Computed values

In2GaAlP4 in R3m, +1.6% biaxial strain in the (0001) plane by GFN1-xTB (tight binding) => atomic volume 24.5 A^3/atom
Sr2UNiO6 in Fm-3m, no. 225 by CHGNet 0.3.0 (machine-learned potential) => minimum optical phonon frequency ω_min at the Γ point (imaginary modes negative) -161.2 cm-1
Zn3Bi2 in P-3m1, no. 164 by MACE-MPA-0 (machine-learned potential) => atomic volume 24.8 A^3/atom
Sc5Ag4Al in P4/mmm by HSEsol => atomic volume 19.4 A^3/atom
Mo3Ru4Co in Cmm2 by r²SCAN => Θ_D (elastic) 452.9 K
Sc4FeCo in P4/mmm by PBEsol => calculated electronic band gap 0.00 eV
scandium phosphide in Fm-3m, no. 225, lattice fixed to that of GaP by r²SCAN => electronic density of states near the Fermi level (within about 0.2 eV) 0.109 states/eV per atom, polycrystalline shear modulus in the Voigt-Reuss-Hill approximation 85.21 GPa, modulus of elasticity (Hill average) 216.3 GPa, single-crystal elastic constant C11 362.1 GPa, single-crystal elastic constant C12 53.53 GPa, single-crystal elastic constant C44 55.97 GPa
Sr2TaNO3 in Immm, no. 71, (001) biaxial strain, ε_∥ = +3%, ε_⊥ = 0 by N12 => calculated lowest direct band-gap energy E_dir 0.770 eV
C4H12Br6O4Ta2 in P-1, -4.5% biaxial strain in the (001) plane by rVV10 => hole eff. mass (directional harmonic avg.) 2.068 m₀, energy difference ΔE with respect to the unstrained lattice 7.246 meV per atom, ⟨σ_∥⟩ (tension positive) -1.994 GPa
ordered Zr0.5Ti1.5B in Cm, no. 8 by HISS => calculated electronic band gap 0.00 eV
Fe2CoNiB4 in Pm, no. 6, Amm2 site ordering by PBEsol (remark: doubtful: it relaxed to a cell whose proportions differ from the given one's by over 8%) => atomic volume 7.7 A^3/atom
C10H6S2 in P-1, no. 2, P = 1.5 GPa by rVV10 => atomic volume 10.2 A^3/atom; vs measured: C10H6S2 (P-1) at ambient pressure: volume 11.80 Å³/atom (298 K, diffraction)
Zr3Ir2RhGa3 in P-62m, no. 189 by HSE06 => ΔH_f -1.03 eV/atom
PuCo3 in R-3m, +1% biaxial strain in the (0001) plane by PET-OMat-S (machine-learned potential) => energy difference ΔE with respect to the unstrained lattice 2.474 meV per atom, ⟨σ_∥⟩ (tension positive) 2.705 GPa
Sc2Mg3Ge in Pm by PET-OMat-S (machine-learned potential) => minimum optical phonon frequency ω_min at the Γ point (imaginary modes negative) 85.94 cm-1
InYAl2N4 in P3m1, +3% biaxial strain in the (0001) plane, other dimensions held by evGW@r2SCAN => calculated lowest direct band-gap energy E_dir 2.426 eV
Y2BiO2 in I4/mmm, no. 139, P = 7.5 GPa by HLE17 => electronic density of states near the Fermi level (within about 0.2 eV) 0.125 states/eV per atom
MnCo3Al2 in P-3m1 by AM05 => electronic density of states near the Fermi level (within about 0.4 eV) 0.644 states/eV per atom, near-E_F spin polarization 54.69 %, maximum local spin moment 2.563 Bohr magnetons
Hf2TaS5Te in P3m1, no. 156, -0.8% (0001) biaxial strain by rVV10 => calculated electronic band gap 0.00 eV
Na2AlGaSSe3 in P1, no. 1 by HSE06 => calculated lowest direct band-gap energy E_dir 3.484 eV, hole eff. mass (directional harmonic avg.) 0.630 m₀
Ni4In in Imma, no. 74 by HSE06 (remark: doubtful) => ΔH_f -0.09 eV/atom
CoPt6Pd5 in Cmmm, no. 65 by EAM (force field) (remark: without LO-TO splitting) => highest optical phonon frequency at Γ 204 cm-1
arsenic trifluoride in Ama2, no. 40 by HSE06+D3 (remark: doubtful: two programs disagree under rev-vdW-DF2) => unit cell dimension b 7.453 Å, lattice constant c 5.113 Å, average distance from the As site to its 3 nearest neighbors 1.748 Å
ZrAs2O6F2 in P-3m1, on the lattice of ZrP2O6F2 by HSE06+D3 => calculated lowest direct band-gap energy E_dir 6.234 eV
La2Si2O7 in C2/m by MS1 => atomic volume 14.8 A^3/atom; vs measured: La2Si2O7 (P-1): volume 13.17 Å³/atom (diffraction)
CoRu8 in I4/mmm by r²SCAN => single-crystal elastic constant C33 505.6 GPa, single-crystal elastic constant C44 251.6 GPa, isotropic Poisson ratio (VRH) 0.250, longitudinal sound speed in the polycrystalline material 6.955 km/s, shear sound speed (polycrystalline) 4.016 km/s, Θ_D (elastic) 561.7 K
NiAgAu2In2 in P3m1, no. 156 by PET-OMat-S (machine-learned potential) => minimum optical phonon frequency ω_min at the Γ point (imaginary modes negative) 24.89 cm-1
HfTi2C in Cmmm, no. 65 by r²SCAN => electronic density of states near the Fermi level (within about 0.2 eV) 0.714 states/eV per atom, mean carrier speed at the Fermi energy 3.095 10⁵ m/s
CuFeBi in P4/nmm, no. 129, +1.6% [001] uniaxial strain by vdW-DF-C09 => electronic density of states near the Fermi level (within about 0.2 eV) 0.391 states/eV per atom, near-E_F spin polarization -6.90 %, maximum local spin moment 2.454 Bohr magnetons
carbon dioxide in R-3m, no. 166 by LDA => calculated electronic band gap 6.34 eV
K2NaUF6 in Fm-3m, no. 225 by PBEsol => maximum local spin moment 2.168 Bohr magnetons
C2Cl2FNS in P2_12_12_1, no. 19, (001) biaxial strain, ε_∥ = +3.6%, ε_⊥ = 0 by HSE06+D3 => effective mass of electrons 2.99 m₀